Computed values

Within DFT (PBEsol), SrHN (010) in Cmcm (d_slab = 12.6 Å) is found to have an electron affinity of 1.52 eV.
W2Si (010) in Fddd (d_slab = 8.4 Å) was studied in r2SCAN+SOC (remark: doubtful: it includes the strain energy of another functional's geometry), where its surface energy equals 2.74 J/m².
PdCoTiZr (110) in P4mm (d_slab = 6.3 Å) was studied in r2SCAN meta-GGA, where its surface energy equals 1.72 J/m².
Lead substituting for aluminum (PbAl) (4-fold site) in Al4PtCa in P21/m (substituted fraction x = 1/16) was studied in PET-OMat-S (machine-learned potential), where its substitution energy equals 1.45 eV.
Within r2SCAN meta-GGA, Mn9Fe3Co2Ge2 in Pm (remark: doubtful) is found to have a net moment of 1.81 μB per atom.
WV3 (110) in Fm-3m (d_slab = 10.6 Å) was studied in LDA+SOC, where its calculated band gap equals 0.00 eV.
A neutral Ni-on-Co antisite (site 1 of 3) in La2Co3NiSi4 in P-4m2 (30-atom cell, from the pure elements) was studied in HSE06 hybrid DFT (remark: doubtful: it includes the strain energy of another functional's geometry), where its defect formation energy equals -0.86 eV.
Within DFT (PBEsol), Pt substituting for Ir in Y2IrRh in Fm-3m (1 in 8) is found to have a density of states within about 0.4 eV of the Fermi level of 0.406 states/eV per atom.
A neutral selenium vacancy (VSe) in scheelite-type calcium selenate (24-atom cell, chemical potentials of the pure elements) was studied in r2SCAN meta-GGA, where its defect formation energy equals 6.57 eV.
The (001) surface of SrPd4In6 in I-42m (10.0 Å film) was studied in HSE06 hybrid DFT (remark: doubtful: it includes the strain energy of another functional's geometry), where its surface energy equals 1.05 J/m².
Within DFT (PBEsol), TiS2 (titanium(IV) sulfide) in P42/mnm is found to have a volume of 18.9 Å³ per atom. Experimentally, TiS2 (C2/m) has a volume of 39.12 Å³/atom (diffraction).
Mg5SrP4 in P-3m1 was studied in HSE06 hybrid DFT, where its lattice constant a equals 4.219 Å, its lattice constant c equals 13.76 Å, its density equals 2.607 g/cm³, its mean distance to the nearest neighbour equals 2.642 Å and its shortest distance between two atoms equals 2.553 Å.
Bi2GaZr3TaHf2 in Amm2 was studied in MACE-MPA-0 (machine-learned potential), where its energy of formation equals -0.30 eV per atom.
A nanosheet of VSiTe in P4/nmm (3-layer slab) was studied in r2SCAN meta-GGA, where its calculated band gap equals 0.00 eV.
Within DFT (PBEsol), a (100) film of CaZnGa3 (about 8 Å thick, with Eu for the outermost Ca) is found to have a spin polarisation near the Fermi level of 34.04 % and a largest spin moment on one atom of 6.853 μB.
Si substituting for As in Rb2KAs in P63/mmc (1 in 8) was studied in HSE06 hybrid DFT, where its calculated gap between filled and empty levels equals 0.000 eV.